First-principles data

Task: estimate the r2SCAN result for Li3TbBi2 (P-3m1).
Answer: density 7.28 g cm⁻³ and density of states at the Fermi level 0.02 per eV per atom

Q: What does r2SCAN+D4, from the optical spectrum give for TiTeS (P3m1)?
A: The plasma frequency of the conduction electrons is 1.57 eV.

Task: estimate the r2SCAN+rVV10 result for SnNiLuLi (F-43m).
Answer: CBM effective mass 0.73 m_e

Q: What does r2SCAN+rVV10 give for AgK2AsBr6 (Fm-3m)?
A: The density is 3.97 g cm⁻³, the energy relative to competing phases is 36 meV atom⁻¹ and the cohesive energy Ec is 2.74 eV/atom.

Q: What does HSE06 give for RaHfSeS2 (I4/mcm)?
A: The computed bandgap is 1.86 eV.

Task: estimate the r2SCAN result for LaNaGe4 (P-3m1).
Answer: E_form -0.44 eV/atom

Q: What does HSE06, on the structure from r2SCAN, of the electrons alone, at long wavelengths give for Li3LuAs2 (P-3m1)?
A: The birefringence at the HSE06 level is 0.028 and the refractive index n (HSE06) is 3.199.

Q: What does r2SCAN give for SnLi2Te2 (P-3m1)?
A: The electronic dielectric constant is 11.86.

Q: What does an independent-particle absorption spectrum (r2SCAN+rVV10, shifted to HSE06's gap) give for sulvanite-type TaCu3S4 (P-43m)?
A: The birefringence at a wavelength of 589 nm is 0.000, the n at 589 nm is 2.66 and the computed absorption onset relative to the band gap is 0.52 eV.
Experimentally, TaCu3S4 (P-43m) has a refractive index of 2.19 (film, at 852 nm, optical interference fringes).

Task: estimate the r2SCAN+rVV10 result for Tl3PTeSe2 (Cm).
Answer: computed bandgap 0.83 eV

Q: What does r2SCAN give for PdMnLa2O6 (R-3)?
A: The maximum on-site magnetic moment is 2.77 Bohr magnetons, the magnetization is 0.47 T and the energy by which FM order is favored over the best competing order is 2 meV per magnetic atom.

Q: What does r2SCAN give for Ba2Mn2OSe2F2 (I4/mmm)?
A: The CBM effective mass is 1.05 m_e.

Q: What does r2SCAN+rVV10 give for In3Pt2Pd (Cmmm)?
A: The V/N is 20.2 Å3/atom.

Task: estimate the r2SCAN result for BaAuH (R-3m).
Answer: V/N 25.8 Å3/atom

Q: What does r2SCAN+rVV10 give for BiTe2Br4 (P-1)?
A: The E_form is -0.53 eV/atom.

Task: estimate the r2SCAN result for Mg3TeO6 (R-3).
Answer: E_form -2.34 eV/atom